Computed values

revPBE+D3(BJ) predicts that InNaSe2 (R-3m, rhombohedral) (+1.2% uniaxial strain along [1-100]) has a volume of 23.7 Å³/atom. Experiment gives unstrained InNaSe2 (R-3m) a volume of 23.79 Å³/atom (diffraction).
vdW-DF-cx predicts that B2 HgLa has a volume of 28.2 Å³/atom. In experiments on it, the volume is 28.25 Å³/atom (diffraction).
r²SCAN predicts that ordered Mo0.5W0.5N (P3m1, trigonal) has a volume of 10.0 Å³/atom.
GGA-PBEsol predicts that ordered Si0.5Ge0.25Sn0.25 (P3m1, trigonal) (+0.8% biaxial strain in the (11-20) plane) has a volume of 24.0 Å³/atom.
r²SCAN gives ordered Ge0.75Si0.25 (R-3m, rhombohedral) (+1% biaxial strain in the (0001) plane) a volume of 22.5 Å³/atom.
MACE-MPA-0 (machine-learned potential) gives Cd3SSe2 (Cm, monoclinic) (-1.5% uniaxial strain along [001]) a volume of 28.7 Å³/atom.
PET-OMat-S (machine-learned potential) gives tetragonal ZrOS (P4/nmm, tetragonal) (+0.75% biaxial strain in the (001) plane) a volume of 14.1 Å³/atom. Measurements on unstrained ZrOS (P213) find a volume of 15.40 Å³/atom (diffraction).
optB88-vdW gives TaScCl8 (P2, monoclinic) (+1% biaxial strain in the (001) plane) a volume of 26.4 Å³/atom.